B6Sb5N (space group P31m)
functional: MACE-MPA-0+D3(BJ) (machine-learned potential)
remark: without LO-TO splitting
highest-frequency Γ mode without LO–TO splitting: 643 1/cm

trigonal Mo₂Se₃Te (space group P3m1, #156), -0.5% [11-20] uniaxial strain
functional: PBE+D3(BJ)
remark: without LO-TO splitting
highest-frequency Γ mode without LO–TO splitting: 343 1/cm

rhombohedral B₅N₃P₂ (space group R3m, #160)
functional: GFN1-xTB (tight binding)
remark: without LO-TO splitting
highest-frequency Γ mode without LO–TO splitting: 1075 1/cm

TiS2 (space group P63/mmc), -1.5% uniaxial strain along [0001]
functional: DFT-LDA
remark: without LO-TO splitting
highest-frequency Γ mode without LO–TO splitting: 395 1/cm

BaAlSiH (space group P3m1)
functional: DFT (PBE)
remark: without LO-TO splitting
highest-frequency Γ mode without LO–TO splitting: 1242 1/cm

tetragonal TaLi₂PO₆ (space group P4/m, #83)
functional: MACE-MPA-0+D3(BJ) (machine-learned potential)
remark: without LO-TO splitting
highest-frequency Γ mode without LO–TO splitting: 908 1/cm

MgHg2O3 (space group Cmc21)
functional: MACE-MPA-0 (machine-learned potential)
remark: without LO-TO splitting
highest-frequency Γ mode without LO–TO splitting: 506 1/cm

tetragonal ZrTiSr₂S₆ (space group P4/mmm, #123)
functional: MACE-MPA-0 (machine-learned potential)
remark: without LO-TO splitting
highest-frequency Γ mode without LO–TO splitting: 400 1/cm

wurtzite BeSe (space group P63mc)
functional: revPBE+D3(BJ)
remark: without LO-TO splitting
highest-frequency Γ mode without LO–TO splitting: 591 1/cm
observed: BeSe (F-43m): highest zone-centre phonon 501 cm⁻¹ (film, Raman scattering)

hexagonal BiCu (space group P6₃/mmc, #194), uniaxial strain ∥ [1-100]: +3.6%, transverse dimensions constant
functional: DFT (PBEsol)
remark: without LO-TO splitting
highest-frequency Γ mode without LO–TO splitting: 197 1/cm

trigonal Zn₂STe (space group P3m1, #156)
functional: Stillinger-Weber (force field)
remark: without LO-TO splitting
highest-frequency Γ mode without LO–TO splitting: 419 1/cm

1T-TiSe₂ (space group P-3m1, #164)
functional: r2SCAN+rVV10
remark: without LO-TO splitting
highest-frequency Γ mode without LO–TO splitting: 304 1/cm

orthorhombic NbTaP₂ (space group Pmm2, #25)
functional: DFT-LDA
remark: without LO-TO splitting
highest-frequency Γ mode without LO–TO splitting: 405 1/cm

hexagonal Hg₂K₂PSb (space group P-6m2, #187)
functional: MACE-MPA-0+D3(BJ) (machine-learned potential)
remark: without LO-TO splitting
highest-frequency Γ mode without LO–TO splitting: 179 1/cm

orthorhombic PtCo₆Fe₅ (space group Pmmm, #47)
functional: EAM (force field)
remark: without LO-TO splitting
highest-frequency Γ mode without LO–TO splitting: 320 1/cm

orthorhombic SnGeS₂ (space group Pmn2₁, #31)
functional: rVV10
remark: without LO-TO splitting
highest-frequency Γ mode without LO–TO splitting: 294 1/cm